We ran HSE06 on KTaO3 [Pm-3m] and found that its calculated minimum direct band gap is 4.23 eV and its calculated band gap with SOC is 3.44 eV. Measurements on KTaO3 (Pm-3m) find a smallest direct gap of 4.15 eV (295 K, spectroscopic ellipsometry) and a band gap of 3.6 eV (n-type).

When As4S4(110) surface [#15] is calculated with r2SCAN+rVV10, the surface energy γ is 0.16 J/m^2.

We ran ensemble Monte Carlo (on r2SCAN's valleys corrected by HSE06) on BeZnGe2As4 [#82] and found that its (v_peak − vd(2E_peak))/v_peak for electrons is 8 %, its electron peak velocity v_peak is 0.867 10⁷ cm/s, its electric field to reach 90% of the maximum electron drift velocity is 8.7 kV/cm, its Monte Carlo electron mobility along the field is 1500 cm2/V·s, its average electron energy at 100 kV/cm is 0.299 eV and its average electron transit velocity for the first 50 nm traveled in a 100 kV/cm field is 1.14 10⁷ cm/s.

We ran r²SCAN on SmPdCd [P-62m] and found that its bulk modulus is 86 GPa.

When the cesium yttrium zinc telluride CsYZnTe3 [#63] is calculated with DD-r2SCANH with spin-orbit coupling, the Eg^dir − Eg (DD-r2SCANH) is 0.03 eV.

We ran r²SCAN on KAlSi3O8 [P-1] and found that its BTE-calculated LTC along the a axis at 300 K using r2SCAN is 2.37 W/m·K, its lattice thermal cond. κ_latt ∥ b (T = 300 K, r2SCAN, Boltzmann eq.) is 2.48 W/m·K, its lattice contribution to the c-axis thermal conductivity at 300 K from Boltzmann transport theory at the r2SCAN level is 2.14 W/m·K, its phonon MFP at 50% of cumulative κL at 300 K from the Boltzmann transport equation with r2SCAN is 3.2 nm, its isotope-pure κph at T = 300 K, averaged over directions (BTE, r2SCAN) is 2.20 W/m·K and its Γ_4ph/Γ_total of heat-carrying phonons at 300 K (r2SCAN, BTE) is 27.4 %. In the lab, it shows a thermal conductivity of 2.4 W/(m K) (microcline, 298 K) and a thermal conductivity of 2.47 W/(m K) (microcline, 298 K).

We ran r²SCAN on LaPdSn3 [I4mm] and found that its cell volume per atom is 25.7 Å3/atom.

We ran r2SCAN+rVV10 on SrCaCd [P4/nmm] and found that its density is 3.71 g cm⁻³, its E_compound − E_competing phases is 8 meV per atom, its cohesion energy is 2.07 eV per atom and its DOS at EF is 0.90 per eV per atom.

We ran r2SCAN+D4 on LaLuPt intermetallic [#129] and found that its shear modulus is 11 GPa and its modulus of elasticity is 32 GPa.

When the (100) surface of ScRuB2 [Pnma] is calculated with r²SCAN, the surface energy γ is 2.70 J/m^2.

We ran r2SCAN, without spin-orbit coupling, over all directions on CuPt-ordered GaAs0.5P0.5 and found that its electron effective mass m* is 0.17 m_0.

We ran HSE06 on InAlSeS2 [Cmc21] and found that its net magnetization is 0.00 μB per atom.

When Zr3Be2B4 [C2/m] is calculated with r²SCAN, the Ep,mid/Ep,max of the three principal plasma energies is 0.98, the flat-surface solar absorptance is 48 %, the luminous transmittance in daylight (200 nm film) is 0.00 %, the plasmonic quality factor −ε1/ε2 at 555 nm is 0.00, the R at 555 nm is 39 % and the ΔR between polarizations at 555 nm is 5 points.

We ran a photodiode's simulation (drift-diffusion, with HSE06's gap and AMSET on r2SCAN's bands) on the magnesium zinc selenide MgZn2Se3 [#9] (remark: for evenly absorbed light, since the calculation absorbs none) and found that its bandwidth (BW) as a photodiode is 12.99 GHz and its saturation photocurrent per unit area is 3234.5 A/cm².

When the strontium rhodium phosphide SrRhP [#198] is calculated with r²SCAN, the density is 5.79 g cm⁻³, the E_compound − E_competing phases is -124 meV per atom, the cohesion energy is 4.70 eV per atom and the DOS at EF is 0.22 per eV per atom.

When BiScO4 [Cmmm] is calculated with HSE06, the net magnetization is 0.00 μB per atom.

We ran r²SCAN on ScPdZn intermetallic [#62] and found that its net magnetization is 0.00 μB per atom.

We ran r2SCAN+U on CrP3O9 [#9] and found that its cell volume per atom is 12.2 Å3/atom. In experiments on it, the volume is 11.93 Å³/atom (diffraction).

When Sb4Se3 [#62] is calculated with r2SCAN+D4, the net magnetization is 0.00 μB per atom.

We ran r²SCAN on the (0001) surface plane of hafnium manganese germanide HfMnGe [#189] and found that its surface energy γ is 2.12 J/m^2.

When Mg2TiO4 [P4122] is calculated with r2SCANh, the net magnetization is 0.00 μB per atom.

We ran r2SCAN+rVV10 on the (110) surface of In5Bi2Te [I4/mcm] and found that its surface energy γ is 0.43 J/m^2.

When the strontium gold sulfide SrAu2S2 [#141] is calculated with r²SCAN, the cell volume per atom is 24.4 Å3/atom.

When the barium mercury sulfide BaHgS2 [#26] is calculated with r²SCAN, the LTC in the direction of easiest heat flow at 300 K from the phonon Boltzmann equation at the r2SCAN level is 1.26 W/m·K.

We ran r²SCAN on Gd2AsO5 [P-1] (remark: the magnetic order is undecided) and found that its net magnetization is 0.00 μB per atom.

We ran Boltzmann equation in r2SCAN+rVV10 on beta-As2Te3 [#166] (remark: relaxed again to a volume 9% larger than its try's) and found that its mean relative phonon linewidth at 300 K (dispersion-corrected r2SCAN) is 43.3 %.

When the (110) surface of Er4PtCd [F-43m] is calculated with r²SCAN, the work function is 3.43 eV.

When the hafnium titanium indium carbide Hf3TiIn2C2 [#156] is calculated with r²SCAN, the intraband plasma energy at the r2SCAN level is 3.98 eV, the r2SCAN resistivity of a square wire of width 8 nm at 300 K is 18.0 micro-ohm cm, the electrical resistivity due to phonon scattering at 77 K, calculated with Ziman's formula and the r2SCAN functional is 1.75 micro-ohm cm, the Drude mean free time of electrons at 300 K from the r2SCAN functional is 24.4 fs, the temperature coefficient of the phonon-limited resistivity at 300 K in r2SCAN is 0.394 % per K and the r2SCAN electrical resistivity anisotropy ratio (max/min) is 5.48.

We ran strained cells' levels (r2SCAN, without spin-orbit coupling) on the silver zinc gallium telluride AgZnGaTe3 [#8] and found that its valence-band deformation potential is 2.4 eV.

We ran r²SCAN on the hafnium niobium oxide HfNb2O7 [#205] and found that its shear modulus is 27 GPa and its modulus of elasticity is 70 GPa.

When RbIO3 [#160] is calculated with BSE on r2SCAN, the oxygen K-edge XANES linear dichroic signal is 1.07 Mb and the E_CBM − E_peak for the first O K-edge XANES peak (BSE) is 1.7 eV.

We ran r²SCAN on the indium vanadium oxide InV2O5 [#63] and found that its density is 5.10 g cm⁻³, its E_compound − E_competing phases is 59 meV per atom, its cohesion energy is 5.60 eV per atom and its DOS at EF is 0.20 per eV per atom.